First-principles data

Compound & Space group & System & Method & Result & lab value \\
\hline
L12 Pt3Sn & Pm-3m & - & DFT (PBEsol) & volume 16.1 Å³/atom & volume = 16.00 Å³/atom (diffraction) \\
Sb3AsS4Br4 & P1 & (10-1) surface & r²SCAN+rVV10 & surface energy 0.20 J/m2 & - \\
AgCdF3 & Pnma & ion: F, by: vacancy, directions: 3 & a learned potential (on structures that it relaxed and DFT didn't) & migration barrier for F by vacancies in all three directions, by a learned potential 0.38 eV & - \\
CrPaO$_5$ & P2$_1$/c & - & r2SCAN meta-GGA & energy to give off O2 0.72 eV per molecule; mass that the first step gives off as O2 2.2 % & - \\